| Formula | Space group | Case | Theory | Remark | Result | experiment |
|---|---|---|---|---|---|---|
| Ir3V (10-10) surface | #194 | t_film = 9.4 Å | MS-B86bl | - | vacuum work function 5.12 eV | - |
| ZrHf4Se10 | #12 | 2D slab, 2-layer | HSE06+D3 | - | theoretical smallest direct gap 1.720 eV | - |
| HgF2 | Fm-3m | (110) surface, 9.8 Å film | BEEF-vdW | - | conduction band minimum below the vacuum level 6.34 eV | - |
| CrMgCs2H6 | #164 | Cs_i^× defect, 30-atom simulation cell | PBEsol+SOC | - | net spin magnetization integrated over the cell 5.001 Bohr magnetons; maximum site-projected spin moment 1.680 Bohr magnetons; magnitude of the largest atomic orbital magnetic moment 0.009 Bohr magnetons | - |
| BiHgNaF6 | #143 | V_F^× defect (next to 2 Bi, 8 F, 1 Hg and 1 Na), 27-atom simulation cell | LDA | - | net spin magnetization integrated over the cell 1 Bohr magnetons; maximum site-projected spin moment 0.657 Bohr magnetons | - |
| Ga3InSe4 | #8 | 2D slab, 2-layer | HSE06+D3 | doubtful | ionisation energy 6.14 eV | - |
| Ga2CdGeO6 | #15 | - | PBEsol | - | K0 100 GPa | - |
| Sr3HfAl2O9 | P-3m1 | neutral Sr vacancy (site 1 of 2), 45-atom cell | WC | - | N(E) within ~0.4 eV of EF 0.676 states/eV per atom | - |
| ZnCaGe (11-20) surface | #187 | t_film = 4.2 Å | LDA | - | N(E) within ~0.2 eV of EF 0.278 states/eV per atom | - |
| VS2N3Cl2 | #2 | - | r2SCAN+D3(BJ) | - | length of lattice vector a 5.631 Å; b-axis length 6.865 Å; lattice parameter c 7.676 Å; ρ 2.620 g/cm3; average nearest-neighbor distance 1.782 Å; mean S–neighbor distance (2 nearest neighbors) 1.579 Å | a = 5.713, b = 6.957, c = 7.729 Å (single crystal, single-crystal X-ray diffraction, on the paper's own axes) |
| Pt14MnNb | #123 | Pd_Pt defect (site 1 of 5), sublattice concentration 1/28 | HSE06 | - | N(E) within ~0.4 eV of EF 0.632 states/eV per atom; degree of spin polarisation around EF -12.55 %; net spin magnetization integrated over the cell 15.53 Bohr magnetons; maximum site-projected spin moment 4.364 Bohr magnetons | - |
| Pt4Rh4W (001) surface | #139 | t_film = 7.8 Å | LDA | doubtful: it includes the strain energy of another functional's geometry | surface energy γ 3.17 J/m2 | - |
| AlLiO2 | #141 | V_Al^× defect, 40-atom simulation cell | B1WC | - | theoretical largest eigenvalue gap in the neighborhood of the Fermi level 6.453 eV; theoretical occupied-unoccupied gap 0.000 eV; net spin magnetization integrated over the cell 3 Bohr magnetons; maximum site-projected spin moment 0.620 Bohr magnetons | - |
| rhombohedral Bi2Te3 | R-3m | sheet, 2 layers | rev-vdW-DF2 | - | theoretical smallest direct gap 0.575 eV | bulk Bi2Te3 (R-3m): smallest direct gap = 0.18 eV |
| CsCl-type UAs | - | V_U^× defect, As-rich limit, 32-atom supercell | r2SCAN | - | formation energy -0.38 eV | - |
| Al4CoIr2 (0001) surface | #166 | t_film = 19.9 Å | r2SCAN+rVV10 | - | surface energy γ 1.84 J/m2 | - |
| Ni2Fe2Mn (0001) surface | #166 | t_film = 12.0 Å | HISS | - | maximum site-projected spin moment 4.105 Bohr magnetons | - |
| InAu2Ag3 | #1 | - | r2SCAN | - | mean Au–neighbor distance (12 nearest neighbors) 2.943 Å | - |
| RuNb4 (100) surface | #12 | t_film = 12.9 Å | PBEsol | - | surface energy γ 3.07 J/m2 | - |
| InMo3S3 | #176 | In_i^× defect, 28-atom supercell, elemental reference states | MACE-MPA-0 (machine-learned potential) | - | formation energy 0.66 eV | - |
| TiPtSi | Pnma | - | r2SCAN | - | length of lattice vector a 6.353 Å; b-axis length 3.792 Å; lattice parameter c 7.346 Å | a = 6.335, b = 3.801, c = 7.336 Å (powder XRD, on the paper's own axes) |
| Sc3Pt2Au | P4/mmm | neutral Sc-on-Pt antisite, 24-atom cell | r2SCAN | - | mean outward displacement of first-shell atoms from the defect site 0.113 Å; maximum host-atom displacement 0.341 Å | - |
| Al6CuAg | #225 | - | WC | doubtful | N(E) within ~0.4 eV of EF 0.387 states/eV per atom | - |
| PtCo | - | thin film exposing the (001) face, ~7 Å thick, outermost Pt replaced by Rh | HSE06 | doubtful | magnetization M 1.58 Bohr magnetons per atom | - |
| Al2In6P5Sb3 | #6 | V_P^× defect (site 4 of 5), 32-atom simulation cell | AM05 | - | theoretical occupied-unoccupied gap 0.000 eV | - |
| 1T-NbTe2 | - | - | PBEsol+DMFT | - | largest long-lived d-shell local moment in the paramagnetic state 0.197 Bohr magnetons; largest instantaneous d-shell magnetic moment 1.773 Bohr magnetons; quasiparticle mass enhancement 1.143 | - |
| Ni3Pt2 | #6 | - | AM05 | doubtful: it includes the strain energy of another functional's geometry | enthalpy of formation -0.02 eV per atom | - |
| Zn3ZrY2 (10-10) surface | #164 | t_film = 4.2 Å | HISS | doubtful: it includes the strain energy of another functional's geometry | surface energy γ 1.37 J/m2 | - |
| Mn2FeS4 | #8 | Zn_Mn defect (6-fold site), sublattice concentration 1/8 | PBEsol | doubtful | N(E) within ~0.4 eV of EF 0.672 states/eV per atom; degree of spin polarisation around EF -4.04 %; net spin magnetization integrated over the cell 3.42 Bohr magnetons; maximum site-projected spin moment 3.340 Bohr magnetons | - |
| Pt2VMoSe8 | #3 | Vac_Pt^× defect (site 1 of 2), 24-atom simulation cell | BEEF-vdW | - | net spin magnetization integrated over the cell 0.001 Bohr magnetons; maximum site-projected spin moment 0.001 Bohr magnetons | - |
| PtFr2H2 (100) surface | #139 | t_film = 6.6 Å | HISS | doubtful: it includes the strain energy of another functional's geometry | surface energy γ 0.54 J/m2 | - |
| Zr5Ge3 | #193 | Ti_Zr defect (15-fold site), sublattice concentration 1/20 | HSE06 | - | N(E) within ~0.4 eV of EF 0.391 states/eV per atom | - |